Relaxed structures from a DFT study of Co on Zr's site in PbZrO3 (Pbam)

They can include metastable forms and reference structures, such as a clean host or a free molecule. Learned potentials proposed many of the starting structures, and made any amorphous part.

A periodic cell (CoO48Pb16Zr15, charge +6, atomic moments summing to 1 μB), relaxed in r2SCAN with forces of up to 0.21 eV/Å left:
80
Lattice="-5.9157 0 8.2202 5.9157 0 8.2202 0 11.8259 0" pbc="T T T"
O 0.131 3.161 1.564
O -0.151 9.053 1.76
Zr -1.251 7.232 2.065
O 0.258 5.846 2.255
O 0.387 0.497 2.467
O 1.596 3.577 3.87
Pb 1.692 7.255 3.914
O -1.278 1.954 4.126
O -1.567 7.663 4.112
O 1.271 10.01 4.075
Pb -1.669 4.38 4.179
Pb -1.221 10.144 4.188
Pb 1.041 1.484 4.388
O 2.767 5.873 5.582
O -0.059 0.028 5.687
O 2.678 0.353 5.702
O -3.111 0.158 5.978
O -0.153 5.783 6.035
O -3.201 6.088 5.999
Zr 1.514 10.303 6.142
Zr -1.625 1.484 6.215
Zr 4.38 1.45 6.207
Zr -4.45 4.414 6.19
Zr -1.469 7.366 6.222
O 0.364 2.674 6.256
O -2.656 3.248 6.332
O 3.311 3.284 6.266
Zr 1.365 4.474 6.308
O -0.165 9.028 6.325
O 2.92 8.835 6.382
O -3.015 8.943 6.466
O -1.205 1.159 8.219
O 1.747 4.703 8.228
O 4.253 6.99 8.179
Pb -4.199 7.354 8.218
Pb -1.238 10.294 8.201
O 1.23 10.743 8.186
O 4.664 1.198 8.27
Pb 1.208 1.485 8.28
Pb 4.311 4.41 8.332
O -1.778 7.013 8.274
Pb 4.589 10.112 8.266
O -4.709 11.131 8.268
Pb -1.786 4.443 8.397
O -4.18 4.824 8.404
Pb 1.832 7.352 8.428
Pb -4.857 1.506 8.532
O -3.268 2.714 9.672
O 0.039 2.943 9.971
O 2.88 8.788 10.011
O -0.146 9.027 10.049
O 3.117 3.083 10.113
O -3.163 8.66 10.076
Co -4.397 4.186 10.183
Zr -1.487 1.456 10.29
Zr 1.415 4.401 10.345
Zr -1.316 7.412 10.282
Zr -4.304 10.346 10.333
Zr 1.575 10.353 10.28
Zr 4.291 1.485 10.354
O 0.14 6.013 10.394
O 3.004 5.964 10.494
O -2.749 11.677 10.545
O 3.019 11.811 10.468
O 0.027 0.101 10.666
O -2.786 5.3 10.785
Pb 1.842 7.343 12.224
Pb -1.231 10.361 12.202
O -1.315 2.276 12.329
O -1.637 7.631 12.287
O 1.39 10.052 12.334
O 1.645 4.12 12.389
Pb 1.282 1.403 12.463
Pb -1.933 4.395 12.62
O -0.202 11.82 13.872
O -0.401 5.447 13.982
Zr -1.458 7.407 14.316
Zr 1.496 10.352 14.356
O -0.068 8.869 14.702
O 0.456 2.578 14.871

A periodic cell (CoO48Pb16Zr15, charge +6, atomic moments summing to 2.8 μB), relaxed in r2SCAN with forces of up to 0.16 eV/Å left:
80
Lattice="-5.9157 0 8.2202 5.9157 0 8.2202 0 11.8259 0" pbc="T T T"
O 0.212 3.263 1.629
O -0.228 9.057 1.854
Zr -1.268 7.227 2.055
O 0.296 5.857 2.303
O 0.369 0.462 2.543
Pb 1.697 7.299 3.92
O 1.615 3.617 3.969
O -1.287 1.957 4.134
Pb -1.657 4.354 4.087
O -1.59 7.642 4.125
O 1.285 9.999 4.074
Pb -1.188 10.146 4.133
Pb 1.047 1.469 4.419
O 2.757 5.88 5.589
O -0.085 0.006 5.719
O 2.656 0.378 5.665
O -3.123 0.114 6.043
O -0.162 5.771 6.057
O -3.247 6.108 6.062
Zr 1.512 10.304 6.132
Zr -1.643 1.47 6.208
Zr 4.423 1.482 6.232
Zr -1.448 7.357 6.199
Zr -4.437 10.331 6.181
O 0.336 2.669 6.273
O 3.297 3.292 6.304
Zr 1.357 4.467 6.288
O -0.16 9.004 6.333
O -2.744 3.202 6.408
O 2.902 8.817 6.389
O -3.045 8.876 6.554
Pb -4.095 7.361 8.146
O -1.213 1.197 8.216
O 1.79 4.707 8.219
O 4.239 6.943 8.184
Pb 4.662 10.121 8.245
Pb -1.229 10.306 8.206
O 1.228 10.722 8.197
O 4.661 1.224 8.259
Pb 1.208 1.463 8.273
Pb -1.766 4.414 8.347
Pb 4.296 4.37 8.313
O -1.779 6.994 8.279
O -4.807 10.822 8.266
Pb -4.666 1.53 8.387
Pb 1.826 7.392 8.367
O -4.153 4.93 8.485
O -3.08 2.958 9.861
O 0.093 2.921 9.972
O -3.225 8.606 10.014
O 3.181 3.079 10.117
O 2.826 8.725 10.051
O -0.178 9.028 10.055
Co -4.369 4.317 10.224
Zr 4.345 1.435 10.32
Zr -1.519 1.507 10.275
Zr 1.442 4.408 10.298
Zr -1.322 7.385 10.294
Zr 1.571 10.343 10.291
Zr -4.324 10.361 10.286
O 0.152 6.008 10.396
O -2.764 11.686 10.444
O 3.042 5.915 10.52
O 3.051 11.779 10.47
O 0.027 0.109 10.679
O -2.824 5.452 10.857
Pb 1.831 7.366 12.196
Pb -1.229 10.381 12.187
O -1.348 2.273 12.306
O 1.706 4.119 12.35
O -1.659 7.712 12.28
O 1.364 10.019 12.345
Pb 1.243 1.39 12.433
Pb -1.985 4.367 12.609
O -0.417 5.482 13.891
O -0.194 11.787 13.923
Zr 1.411 4.408 14.304
Zr -1.474 7.373 14.301
O 0.294 2.693 14.67
O -0.046 8.771 14.71

A periodic cell (CoO48Pb16Zr15, charge +6, atomic moments summing to 4.7 μB), relaxed in r2SCAN with forces of up to 0.19 eV/Å left:
80
Lattice="-5.9157 0 8.2202 5.9157 0 8.2202 0 11.8259 0" pbc="T T T"
O 0.227 3.33 1.705
O -0.25 9.111 1.844
Zr -1.36 7.34 2.029
O 0.431 5.967 2.287
O 0.377 0.397 2.614
Pb 1.787 7.33 3.809
Pb -1.743 4.369 4.113
O -1.547 7.671 4.099
O 1.301 9.829 4.093
Pb -1.201 10.149 4.138
O -1.238 1.938 4.159
O 1.684 3.524 4.199
Pb 1.06 1.457 4.466
O 2.688 5.902 5.526
O 2.665 0.358 5.673
O -0.065 11.8 5.72
O -3.194 6.099 5.903
O -3.131 0.13 6.052
O -0.189 5.742 6.124
Zr -1.636 1.473 6.226
Zr 4.431 1.494 6.243
Zr -1.462 7.354 6.178
Zr -4.414 10.325 6.155
Zr 1.506 10.281 6.154
Zr 1.314 4.423 6.293
O 0.292 2.643 6.378
O -2.751 3.189 6.378
O 3.334 3.317 6.374
O 2.892 8.794 6.431
O -0.143 8.985 6.388
O -3.026 8.881 6.478
Pb -4.175 7.377 8.147
O -1.235 1.162 8.239
O 1.82 4.711 8.229
O 4.242 6.946 8.164
Pb 4.684 10.184 8.204
Pb -1.23 10.309 8.191
O 1.23 10.706 8.197
O 4.721 1.232 8.28
Pb -4.612 1.533 8.319
Pb 1.205 1.473 8.314
Pb -1.785 4.433 8.285
Pb 4.27 4.379 8.336
O -4.155 4.911 8.256
O -1.817 6.996 8.268
Pb 1.791 7.4 8.31
O -4.768 10.746 8.259
O -3.049 3.001 9.914
O 0.107 2.899 9.987
O 2.837 8.713 10.024
O -0.172 9.011 10.044
O 3.181 3.052 10.144
O -3.242 8.583 10.086
Co -4.345 4.381 10.177
Zr 4.37 1.43 10.342
Zr -1.533 1.519 10.279
Zr 1.432 4.409 10.303
Zr -1.316 7.381 10.26
Zr -4.331 10.376 10.279
Zr 1.57 10.356 10.288
O 0.135 5.995 10.402
O 3.094 11.755 10.45
O 3.065 5.907 10.541
O -2.774 11.695 10.492
O 0.033 0.102 10.67
O -2.847 5.454 10.857
Pb 1.798 7.338 12.211
Pb -1.222 10.403 12.188
O -1.349 2.268 12.325
O 1.703 4.12 12.344
O -1.754 7.687 12.26
O 1.381 10.032 12.322
Pb 1.22 1.475 12.442
Pb -2.021 4.324 12.624
O -0.454 5.489 13.872
O -0.194 11.789 13.947
Zr -1.482 7.393 14.304
Zr 1.389 4.434 14.35
O 0.295 2.694 14.62
O -0.077 8.796 14.623

A periodic cell (CoO48Pb16Zr15, charge -5), relaxed in r2SCAN:
80
Lattice="-5.9157 0 8.2202 5.9157 0 8.2202 0 11.8259 0" pbc="T T T"
O 0.143 2.771 1.87
Co 0.178 4.713 1.92
O 0.461 6.546 1.946
O -0.323 9.133 1.892
Zr -1.424 7.305 2.048
O 0.054 0.013 2.339
Pb 1.379 1.938 3.669
Pb -1.493 4.431 3.821
Pb 1.725 7.121 3.804
Pb -1.125 10.396 3.96
O -1.303 1.737 4.114
O -1.553 7.623 4.103
O 1.292 9.991 4.106
O 1.566 4.205 4.174
O 2.97 5.884 5.845
O -3.076 6.014 5.901
O -2.966 0.021 6.031
O -0.102 11.663 6.014
O 3.079 11.677 6.001
Zr -1.514 1.517 6.135
O -0.014 5.886 6.055
Zr 1.56 10.34 6.113
Zr 4.345 1.47 6.177
O 2.904 2.844 6.231
Zr 1.407 4.44 6.226
Zr -1.418 7.343 6.179
Zr -4.315 10.342 6.176
O -2.967 8.85 6.278
O 0.1 2.839 6.483
O -2.972 2.913 6.499
O 2.846 8.754 6.471
O -0.045 8.855 6.491
Pb -1.156 10.366 7.968
O -1.189 1.086 8.23
O 4.641 1.132 8.222
Pb 1.204 1.612 8.169
Pb -4.652 1.755 8.239
O -4.288 4.729 8.223
O 4.154 7.029 8.221
O -1.785 7.088 8.226
Pb -4.275 7.22 8.206
Pb 1.717 7.434 8.168
Pb 4.718 10.294 8.199
O -4.676 10.555 8.22
O 1.275 10.665 8.22
Pb 4.419 4.515 8.259
O 1.75 4.724 8.255
Pb -2.096 4.436 8.697
O 0.115 2.845 9.961
O 2.766 8.671 10.043
O -0.165 9.071 10.007
O 3.045 3.003 10.191
Zr -1.373 7.444 10.25
O -3.219 8.619 10.163
Zr -1.44 1.338 10.278
Zr 4.363 1.435 10.265
O -2.83 2.817 10.254
Zr 1.397 4.434 10.294
O 0.102 6.03 10.324
Zr -4.362 10.328 10.264
Zr 1.549 10.322 10.256
O -2.832 11.663 10.419
O 3.088 11.675 10.465
O -2.712 5.854 10.611
O 0.166 0.041 10.677
O 2.895 5.914 10.706
Pb -1.991 4.363 12.231
O -1.235 1.727 12.349
O 1.259 4.108 12.334
Pb 1.802 7.341 12.332
O -1.474 7.735 12.323
O 1.34 9.962 12.331
Pb 1.172 1.489 12.448
Pb -1.097 10.309 12.452
O 0.047 11.809 14.039
Zr 1.486 4.441 14.339
Zr -1.457 7.343 14.334
O 0.007 5.927 14.38
O -0.181 9.006 14.573
O 0.12 2.819 14.685

A periodic cell (CoO48Pb16Zr15, charge -5, atomic moments summing to 2 μB), relaxed in r2SCAN with forces of up to 0.16 eV/Å left:
80
Lattice="-5.9157 0 8.2202 5.9157 0 8.2202 0 11.8259 0" pbc="T T T"
O 0.172 2.727 1.84
O -0.327 9.172 1.869
O 0.531 6.67 1.959
Zr -1.434 7.315 2.097
O 0.052 0.02 2.367
Co 0.382 4.8 2.388
Pb 1.383 1.882 3.662
Pb -1.667 4.426 3.942
Pb 1.745 7.281 3.862
Pb -1.148 10.348 3.973
O -1.325 1.731 4.117
O 1.443 4.2 4.099
O -1.431 7.713 4.105
O 1.281 9.976 4.109
O 2.955 5.884 5.804
O -3.058 6.024 5.771
O -3.011 0.054 6.036
O -0.125 11.64 6.006
O 3.043 11.714 5.993
Zr -1.515 1.497 6.139
O 2.942 2.904 6.135
O -0.044 5.857 6.08
Zr 1.553 10.344 6.125
Zr 4.342 1.486 6.167
Zr 1.419 4.439 6.206
Zr -1.427 7.347 6.158
Zr -4.322 10.326 6.168
O -2.916 8.902 6.289
O 0.122 2.814 6.458
O -0.017 8.836 6.528
O 2.858 8.756 6.482
O -2.934 2.937 6.565
Pb -1.158 10.329 7.986
O -4.282 4.856 8.125
O -1.167 1.077 8.225
O 4.656 1.128 8.207
Pb -4.668 1.628 8.225
Pb 1.2 1.583 8.153
O 1.773 4.686 8.229
O 4.229 6.988 8.227
O -1.81 7.08 8.214
Pb -4.303 7.245 8.228
Pb 1.733 7.433 8.176
Pb 4.678 10.255 8.186
O -4.68 10.598 8.21
O 1.275 10.694 8.217
Pb 4.553 4.441 8.606
Pb -2.113 4.434 8.651
O 0.142 2.808 9.947
O 2.823 8.704 9.961
O -0.11 8.997 9.967
O -2.817 2.841 10.25
O 3.101 3.051 10.194
Zr -1.405 7.43 10.237
O -3.174 8.682 10.172
Zr -1.443 1.337 10.269
Zr 4.379 1.416 10.274
Zr 1.375 4.427 10.255
O 0.041 5.973 10.326
Zr -4.388 10.34 10.25
Zr 1.553 10.304 10.254
O -2.887 11.716 10.415
O 3.066 11.691 10.437
O -2.766 5.88 10.606
O 2.814 5.976 10.737
O 0.115 11.807 10.662
Pb -2.004 4.367 12.181
O -1.226 1.714 12.333
O 1.255 4.093 12.294
O -1.475 7.737 12.322
O 1.34 9.958 12.322
Pb 1.587 7.242 12.371
Pb -1.105 10.313 12.445
Pb 1.157 1.467 12.454
O 0.017 11.785 14.02
O 0.061 5.957 14.194
Zr 1.48 4.4 14.32
Zr -1.45 7.301 14.356
O 0.192 2.748 14.611
O -0.171 8.985 14.571

A periodic cell (CoO48Pb16Zr15, charge -4, atomic moments summing to 1.2 μB), relaxed in r2SCAN with forces of up to 0.15 eV/Å left:
80
Lattice="-5.9157 0 8.2202 5.9157 0 8.2202 0 11.8259 0" pbc="T T T"
O 0.12 2.773 1.928
O -0.326 9.157 1.902
O 0.323 6.496 2.186
O 0.054 0.036 2.424
Co 0.312 4.654 2.358
Pb 1.167 1.687 3.989
Pb -1.675 4.371 4.005
Pb 1.764 7.385 3.965
O -1.282 1.801 4.136
O 1.493 4.135 4.095
O -1.651 7.726 4.12
O 1.333 9.964 4.11
Pb -1.13 10.37 4.061
O 0.074 0.012 5.848
O 2.948 5.906 5.816
O -2.991 5.93 5.907
O 0.009 5.931 6.022
O 3.122 11.677 5.989
O -2.895 11.761 5.997
Zr 1.569 10.382 6.141
Zr -1.517 1.457 6.178
Zr 4.386 1.526 6.186
O 2.921 2.881 6.229
Zr 1.455 4.462 6.184
Zr -1.427 7.359 6.195
O -3.13 8.73 6.237
Zr -4.337 10.34 6.205
O -0.14 8.986 6.385
O -2.889 2.932 6.458
O 0.096 2.875 6.458
O 2.803 8.726 6.465
Pb 1.223 1.615 8.14
Pb -1.173 10.251 8.133
O -1.146 1.024 8.21
O 4.57 1.139 8.229
O -4.247 4.532 8.164
O 1.778 4.733 8.223
O 4.194 6.995 8.242
O -1.659 7.247 8.22
Pb 1.732 7.404 8.167
Pb 4.698 10.321 8.177
O -4.716 10.561 8.218
O 1.219 10.678 8.211
Pb -4.475 2.027 8.425
Pb -1.92 4.396 8.4
Pb 4.435 4.434 8.549
Pb -4.199 7.019 8.563
O 0.146 2.859 9.905
O -2.71 2.919 10.02
O 2.758 8.723 9.959
O -0.182 9.089 10.01
O 3.106 3.046 10.161
O -3.201 8.688 10.177
Zr -1.433 1.35 10.279
Zr 4.376 1.412 10.254
Zr 1.4 4.452 10.269
O 0.053 5.979 10.338
Zr -1.354 7.424 10.287
Zr 4.408 7.421 10.311
Zr -4.38 10.361 10.251
Zr 1.537 10.351 10.281
O -2.851 5.96 10.369
O -2.881 11.739 10.387
O 3.069 11.692 10.507
O 2.946 5.901 10.635
O 0.161 0.062 10.659
Pb -2.161 4.333 11.937
O -1.266 1.768 12.312
O 1.375 4.062 12.298
O -1.557 7.703 12.335
O 1.338 9.952 12.327
Pb 1.17 1.478 12.447
Pb 1.776 7.429 12.533
Pb -1.144 10.324 12.515
O 0.049 11.817 14.001
Zr 1.409 4.447 14.313
O 0.077 5.99 14.3
Zr -1.451 7.309 14.378
O -0.253 9.045 14.518
O 0.125 2.824 14.615

A periodic cell (CoO48Pb16Zr15, charge -4, atomic moments summing to 2.7 μB), relaxed in r2SCAN with forces of up to 0.11 eV/Å left:
80
Lattice="-5.9157 0 8.2202 5.9157 0 8.2202 0 11.8259 0" pbc="T T T"
O -0.306 9.155 1.822
O 0.208 2.647 1.87
Co 0.985 4.557 2.08
Zr -1.49 7.464 2.08
O 0.325 6.523 2.17
O -0.003 11.815 2.476
Pb -1.364 4.413 3.712
Pb 1.219 1.696 3.896
Pb 1.684 7.315 3.941
O -1.27 1.865 4.124
O 1.442 4.162 4.13
O -1.601 7.708 4.124
O 1.286 9.946 4.125
Pb -1.15 10.404 4.143
O 2.966 5.879 5.821
O 0.002 11.81 5.843
O -2.994 5.925 5.905
O 3.077 11.696 6
O -2.924 11.814 5.995
O 0.064 5.983 6.073
Zr -1.508 1.515 6.16
Zr 4.358 1.51 6.178
O 2.938 2.904 6.17
Zr 1.441 4.454 6.232
Zr -1.434 7.339 6.201
O -3.121 8.75 6.243
Zr -4.341 10.351 6.189
Zr 1.546 10.37 6.15
O -0.164 8.987 6.433
O 0.103 2.868 6.513
O -2.903 2.967 6.536
O 2.801 8.741 6.497
Pb 4.658 10.294 8.143
O -1.175 1.069 8.221
O 4.63 1.135 8.221
Pb 1.19 1.61 8.196
O -4.36 4.66 8.222
O 4.209 7 8.233
O -1.744 7.2 8.232
Pb 1.739 7.409 8.196
Pb -1.179 10.259 8.158
O -4.698 10.618 8.217
O 1.183 10.704 8.214
Pb -4.589 1.737 8.256
O 1.778 4.693 8.254
Pb -1.995 4.405 8.485
Pb -4.266 7.186 8.484
Pb 4.562 4.484 8.576
O 2.792 8.787 9.909
O 0.16 2.827 9.973
O -0.167 9.009 9.991
O -2.781 2.951 10.11
O 3.139 3.064 10.2
O -3.212 8.691 10.174
Zr -1.49 1.376 10.276
Zr 4.369 1.404 10.255
Zr 1.42 4.459 10.301
Zr -1.4 7.39 10.293
Zr -4.418 10.353 10.271
Zr 1.515 10.354 10.286
O -0.02 5.908 10.354
O -2.958 11.782 10.417
O -2.921 5.905 10.453
O 3.002 11.744 10.483
O 2.878 5.996 10.639
O 0.055 0.002 10.651
Pb -2.09 4.343 12.102
O -1.27 1.781 12.319
O 1.402 4.076 12.332
O -1.542 7.698 12.332
O 1.32 9.957 12.321
Pb 1.142 1.516 12.421
Pb 1.768 7.356 12.525
Pb -1.14 10.317 12.491
O 0.021 11.803 13.997
Zr 1.455 4.44 14.339
O 0.085 5.991 14.258
Zr -1.455 7.3 14.364
O -0.242 9.035 14.547
O 0.181 2.754 14.593

A periodic cell (CoO48Pb16Zr15, charge +7, atomic moments summing to 1.9 μB), relaxed in r2SCAN with forces of up to 0.14 eV/Å left:
80
Lattice="-5.9157 0 8.2202 5.9157 0 8.2202 0 11.8259 0" pbc="T T T"
O -0.038 8.876 1.719
O 0.371 2.846 1.814
Co 1.384 4.41 2.059
O -0.199 5.464 2.16
O -0.058 0.011 2.424
Pb 1.033 1.515 3.698
Pb -1.606 4.446 3.88
O -1.266 1.94 4.035
O 1.486 3.708 3.979
O -1.689 7.632 4.085
O 1.413 9.53 4.072
Pb -1.306 10.326 4.219
Pb 1.904 7.387 4.399
O 0.398 0.228 5.437
O 3.251 5.535 5.484
O 0.47 6.295 5.65
O -2.625 11.599 6.01
O 3.218 11.611 6.005
Zr -1.523 1.561 6.123
O -2.737 5.729 6.123
Zr -1.381 7.389 6.146
Zr -4.323 10.418 6.148
Zr 1.583 10.375 6.144
Zr 4.396 1.55 6.185
Zr 1.492 4.336 6.211
O 2.639 8.491 6.287
O -0.34 9.221 6.26
O -0.047 3.044 6.45
O -3.158 8.63 6.381
O -2.982 2.875 6.467
O 2.87 2.863 6.493
Pb -4.662 1.612 8.146
Pb -1.685 4.446 8.121
Pb -1.317 10.33 8.129
O 1.179 10.65 8.145
O -1.297 1.128 8.219
O 4.694 1.18 8.225
Pb 1.252 1.54 8.186
O 1.439 4.856 8.172
O -1.55 7.007 8.24
O 4.167 6.999 8.16
Pb -4.136 7.365 8.173
Pb 4.724 10.353 8.181
O -4.631 10.704 8.224
Pb 1.727 7.426 8.297
Pb 4.559 4.451 8.367
O -4.289 4.771 8.588
O -2.981 8.846 9.914
O 0.195 2.744 10.042
O 2.966 8.896 9.992
O 3.147 3.213 10.078
Zr -1.504 1.474 10.241
Zr 4.242 1.456 10.208
O -2.809 3.388 10.185
Zr 1.383 4.479 10.248
Zr 4.443 7.417 10.236
O 0.03 8.788 10.152
Zr -1.425 7.485 10.272
Zr -4.428 10.264 10.257
Zr 1.509 10.334 10.265
O 2.746 0.177 10.36
O 2.76 6.055 10.461
O -0.514 5.542 10.703
O -0.187 11.816 10.698
O -3.255 0.348 10.85
O -3.488 5.938 10.936
Pb -1.99 4.417 11.956
Pb 1.205 1.533 12.196
O 1.561 4.152 12.322
O -1.816 7.719 12.332
O 1.517 10.017 12.317
O -1.346 2.311 12.351
Pb 1.784 7.516 12.39
Pb -1.244 10.397 12.515
O 0.121 0.11 13.976
Zr 1.485 4.422 14.271
O 0.239 6.059 14.414
Zr -1.299 7.346 14.396
O -0.198 9.048 14.533
O 0.073 2.977 14.792

A periodic cell (CoO48Pb16Zr15, charge +7, atomic moments summing to 1.9 μB), relaxed in r2SCAN with forces of up to 0.13 eV/Å left:
80
Lattice="-5.9157 0 8.2202 5.9157 0 8.2202 0 11.8259 0" pbc="T T T"
O -0.083 8.905 1.763
O 0.431 2.732 1.937
Zr 1.483 10.264 2.079
Co 1.394 4.348 2.21
O -0.256 5.333 2.511
O -0.115 0.055 2.568
Pb 1.07 1.545 3.746
Pb -1.827 4.436 3.743
O -1.355 2.29 4.12
O 1.521 3.708 4.061
O -1.713 7.811 4.099
O 1.417 9.502 4.097
Pb -1.371 10.324 4.221
Pb 1.949 7.342 4.437
O 0.346 0.339 5.458
O -2.501 5.506 5.567
O 0.405 6.304 5.683
O 3.07 5.83 5.777
O 3.178 11.605 6.018
O -2.688 11.669 5.977
Zr -1.379 7.382 6.11
Zr 1.552 10.378 6.132
Zr 4.367 1.502 6.161
Zr -1.546 1.601 6.191
Zr 1.475 4.39 6.188
Zr -4.324 10.395 6.188
O -3.255 8.537 6.34
O 2.69 8.598 6.317
O -0.35 9.185 6.294
O 2.962 2.967 6.381
O -3.001 2.924 6.631
O -0.048 3.084 6.614
Pb 4.705 10.341 8.129
O 1.177 10.659 8.127
O -1.278 1.111 8.212
O 4.679 1.227 8.249
Pb 1.164 1.543 8.214
Pb -4.664 1.588 8.177
O 1.72 4.804 8.199
O -1.787 6.941 8.157
O 4.217 6.991 8.22
Pb 1.739 7.45 8.195
Pb -1.28 10.334 8.211
Pb -1.682 4.355 8.307
Pb 4.298 4.424 8.276
Pb -4.182 7.422 8.283
O -4.654 10.678 8.257
O -4.435 4.755 8.766
O -3.029 8.849 9.907
O 0.094 2.833 9.996
O 2.871 8.789 9.988
O -0.062 8.859 10.002
O 3.211 3.219 10.126
Zr 4.271 1.433 10.21
O -2.816 3.288 10.2
Zr 1.312 4.484 10.212
Zr -1.423 7.47 10.233
Zr -1.583 1.457 10.314
Zr 4.412 7.469 10.28
Zr 1.471 10.352 10.252
O 2.823 0.097 10.395
O -0.255 5.763 10.355
O -0.13 11.778 10.558
O 2.945 5.889 10.671
O -3.306 0.291 10.801
O -3.484 5.943 10.975
Pb -1.784 4.401 12.152
Pb 1.137 1.393 12.254
O -1.286 1.819 12.336
O 1.564 4.027 12.276
O -1.719 7.664 12.307
O 1.463 10.02 12.317
Pb 1.741 7.542 12.419
Pb -1.233 10.361 12.546
O 0.11 0.032 14.077
Zr 1.467 4.337 14.217
O 0.32 6.047 14.385
Zr -1.29 7.29 14.427
O -0.235 9.057 14.534
O 0.087 2.933 14.651

A periodic cell (CoO48Pb16Zr15, charge +7, atomic moments summing to 3.8 μB), relaxed in r2SCAN with forces of up to 0.12 eV/Å left:
80
Lattice="-5.9157 0 8.2202 5.9157 0 8.2202 0 11.8259 0" pbc="T T T"
O -0.066 8.915 1.725
O 0.372 2.898 1.764
Co 1.306 4.421 2.042
O -0.338 5.621 2.142
O -0.032 0.054 2.439
Pb 1.055 1.476 3.753
Pb -1.634 4.469 3.909
O -1.252 1.948 4.038
O 1.53 3.641 3.95
O -1.735 7.679 4.085
O 1.406 9.526 4.071
Pb -1.34 10.294 4.214
Pb 1.906 7.379 4.402
O 0.397 0.236 5.471
O 3.24 5.513 5.455
O 0.454 6.282 5.614
O -2.625 11.599 6.032
O 3.204 11.616 5.999
Zr -1.516 1.556 6.123
O -2.746 5.741 6.115
Zr -1.398 7.393 6.148
Zr -4.33 10.409 6.146
Zr 1.575 10.357 6.147
Zr 4.397 1.54 6.191
Zr 1.502 4.332 6.215
O -0.346 9.227 6.243
O 2.642 8.493 6.278
O -0.057 3.064 6.429
O -3.137 8.653 6.421
O -2.974 2.871 6.513
O 2.871 2.854 6.478
Pb -4.666 1.597 8.128
Pb -1.621 4.421 8.125
O 4.132 6.999 8.146
Pb -1.346 10.333 8.099
O 1.162 10.649 8.141
O -1.25 1.113 8.213
O 4.708 1.176 8.239
Pb 1.277 1.501 8.183
O 1.451 4.835 8.172
O -1.548 7.03 8.239
Pb -4.139 7.386 8.17
Pb 4.707 10.341 8.19
O -4.625 10.722 8.232
Pb 4.558 4.506 8.344
Pb 1.717 7.438 8.328
O -4.339 4.758 8.578
O -2.988 8.841 9.929
O 2.941 8.934 9.939
O 0.27 2.699 10.063
O -2.611 3.311 10.129
O 3.197 3.261 10.09
Zr -1.491 1.477 10.228
Zr 4.243 1.47 10.219
Zr 4.439 7.418 10.236
O 0.041 8.764 10.193
O 2.74 0.205 10.334
Zr 1.394 4.469 10.252
Zr -1.427 7.475 10.27
Zr -4.425 10.264 10.263
Zr 1.494 10.348 10.264
O 2.663 6.133 10.454
O -0.516 5.526 10.7
O -0.161 11.797 10.744
O -3.238 0.336 10.874
O -3.512 5.904 10.928
Pb -1.993 4.375 11.929
Pb 1.2 1.523 12.197
O 1.599 4.167 12.331
Pb 1.755 7.514 12.34
O -1.826 7.702 12.33
O 1.576 10.019 12.321
O -1.308 2.288 12.378
Pb -1.263 10.411 12.505
O 0.111 0.089 13.987
Zr 1.497 4.425 14.287
O 0.201 6.014 14.444
Zr -1.304 7.343 14.391
O -0.181 9.025 14.542
O 0.098 2.949 14.806

A periodic cell (CoO48Pb16Zr15, charge +6, atomic moments summing to 1 μB), relaxed in r2SCAN with forces of up to 0.14 eV/Å left:
80
Lattice="-5.9157 0 8.2202 5.9157 0 8.2202 0 11.8259 0" pbc="T T T"
O 0.01 3.731 1.686
O -0.201 9.035 1.696
O 0.564 6.324 1.866
Zr -1.449 7.439 2.064
O 0.099 0.221 2.222
Pb -1.293 4.278 3.892
O 1.301 4.509 3.9
Pb 1.731 7.104 4.021
O -1.389 1.848 4.086
O -1.54 7.615 4.113
O 1.305 10.193 4.093
Pb 1.248 1.17 4.19
Pb -1.205 10.248 4.362
O 3.29 5.615 5.527
O 2.803 2.856 5.797
O 0.032 0.093 5.921
O -2.819 5.727 5.926
O -2.852 11.626 5.957
O 3.024 11.766 6.031
Zr -1.652 1.47 6.14
Zr 4.352 1.486 6.234
Zr 1.395 4.358 6.188
O 0.276 6.095 6.16
Zr -1.375 7.228 6.177
Zr 1.562 10.261 6.203
O -0.313 9.072 6.302
O -0.084 3.026 6.396
O 2.78 8.604 6.401
O -3.171 2.865 6.496
O -3.383 8.539 6.52
Pb 1.111 1.421 8.126
O 2.06 4.633 8.107
O -1.306 1.23 8.233
O 4.64 1.258 8.233
O 4.19 6.715 8.165
O -1.809 6.954 8.224
Pb -4.097 7.203 8.245
Pb 1.69 7.26 8.247
Pb -1.277 10.279 8.181
Pb 4.59 10.325 8.222
O 1.159 10.65 8.222
O -4.759 10.816 8.198
Pb -1.696 4.316 8.299
O -4 4.96 8.409
Pb 4.303 4.476 8.524
Pb -4.711 1.419 8.555
O -3.273 8.538 9.895
O 0.184 2.861 9.954
O 3.209 3.052 10.004
O 2.835 8.672 9.982
O -0.224 8.977 9.977
O 0.201 5.954 10.113
Co -4.396 4.69 10.197
Zr -4.43 10.278 10.244
Zr 4.23 1.283 10.309
Zr -1.512 1.387 10.264
O -3.053 3.111 10.312
Zr -1.306 7.301 10.279
Zr 1.472 10.214 10.288
Zr 1.472 4.376 10.357
O -2.974 11.803 10.364
O 3.322 5.651 10.458
O 2.835 11.758 10.457
O -0.042 0.034 10.681
O -2.781 5.685 10.704
Pb 1.216 1.406 12.232
Pb -2.3 4.06 12.224
O -1.182 2.167 12.322
O -1.384 7.679 12.303
O 1.299 4.262 12.398
O 1.265 9.909 12.353
Pb -1.227 10.235 12.418
Pb 1.728 7.336 12.626
O 0.056 0.236 13.975
Zr 1.437 4.426 14.407
Zr -1.393 7.36 14.353
Zr 1.454 10.388 14.414
O -0.365 9.172 14.588
O 0.487 6.428 14.656
O -0.445 3.557 15.083
